When w-BN (P63mc) is calculated with PBE0, the theoretical E_g (direct) is 10.72 eV. As measured, BN (hexagonal layered, P63/mmc) has a smallest direct gap of 6.36 eV (film, 300 K, photocurrent excitation spectroscopy).

We ran revPBE on zinc blende SiGe and found that its theoretical E_g (direct) is 1.211 eV.